revPBE predicts that Ta₂Nb₃C₅ (Immm, no. 71) has a mean atomic volume of 11.4 Å3/atom.
PBE predicts that SrBi₂SnO₆ (R32, no. 155) has a mean atomic volume of 17.3 Å3/atom.
MACE-MPA-0 (machine-learned potential) predicts that LuAuGe (P63mc) (+0.5% uniaxial strain along [0001]) has a mean atomic volume of 20.3 Å3/atom. Experimentally, unstrained LuAuGe (P63mc) has a volume of 19.68 Å³/atom (diffraction).
SevenNet-l3i5 (machine-learned potential) gives Pb₂ZrHfO₆ (I4mm, no. 107) a mean atomic volume of 14.9 Å3/atom.
PBE predicts that In (Im3̄m, no. 229) has a mean atomic volume of 27.3 Å3/atom. In the lab, In (I4/mmm) shows a volume of 25.49 Å³/atom (diffraction).
MEAM (force field) predicts that face-centered cubic W has a mean atomic volume of 16.1 Å3/atom. Experimentally, W (Im-3m) has a volume of 15.85 Å³/atom (298 K, diffraction).
PET-OMAD-S (machine-learned potential) gives BaSrAl8 (C2/m) a mean atomic volume of 22.3 Å3/atom.
PBE predicts that SrAl₂ZrO₆ (R32, no. 155) has a mean atomic volume of 10.5 Å3/atom.
rev-vdW-DF2 gives Ge₂As₂Te₅ (P3̄m1, no. 164) (+1.5% uniaxial strain along [11-20]) a mean atomic volume of 27.8 Å3/atom.
PBE predicts that SnFeGe (Ima2, no. 46) (no spin) has a mean atomic volume of 16.4 Å3/atom.
PET-OMat-S (machine-learned potential) gives Sn₆SSe₂Te₃ (C2/m, no. 12) a mean atomic volume of 29.7 Å3/atom.
PBE+D3(BJ) predicts that In2SeS (P63mc) has a mean atomic volume of 27.9 Å3/atom.
MACE-MPA-0+D3(BJ) (machine-learned potential) gives BiAl₃O₆ (Cm, no. 8) a mean atomic volume of 11.5 Å3/atom.
MS2 gives RuAl (P2₁3, no. 198) a mean atomic volume of 13.7 Å3/atom. In experiments on RuAl (Pm-3m), the volume is 13.39 Å³/atom (diffraction).
PBE gives Cd₂MgSe₃ (P3m1, no. 156) a mean atomic volume of 28.6 Å3/atom.
PET-MAD-S 1.6 (machine-learned potential) gives B1 KF a mean atomic volume of 18.8 Å3/atom. In experiments on it, the volume is 19.11 Å³/atom (diffraction).
r²SCAN predicts that Cs₂Sn₂PtS₄ (Fmmm, no. 69) has a mean atomic volume of 33.3 Å3/atom.
PET-MAD-S 1.6 (machine-learned potential) predicts that Cd₃ZnS₄ (Pm, no. 6) (+0.5% biaxial strain in the (001) plane) has a mean atomic volume of 23.9 Å3/atom.
PBE gives TaSiC₂ (R3m, no. 160) a mean atomic volume of 12.5 Å3/atom.
PET-MAD-S 1.6 (machine-learned potential) gives B1 PbTe (+1% uniaxial strain along [001]) a mean atomic volume of 35.5 Å3/atom. Experiment gives unstrained PbTe (Fm-3m) a volume of 33.61 Å³/atom (298 K, diffraction).
PET-MAD-S 1.6 (machine-learned potential) gives Ba2HfTiO6 (P4/mmm) (remark: doubtful: the cells may differ in a second way, such as a distortion that only some of them made, so their differences needn't come from the stated change) a mean atomic volume of 13.6 Å3/atom.
PBEsol predicts that TiNbSi4 (Pmma) (-1.5% biaxial strain in the (001) plane) has a mean atomic volume of 14.0 Å3/atom.
WC predicts that ZrTa₂HfN₄ (Cmmm, no. 65) (at 3 GPa) has a mean atomic volume of 11.0 Å3/atom.
MS2 predicts that wurtzite InSb has a mean atomic volume of 34.3 Å3/atom. Experimentally, InSb (F-43m) has a volume of 33.85 Å³/atom (diffraction).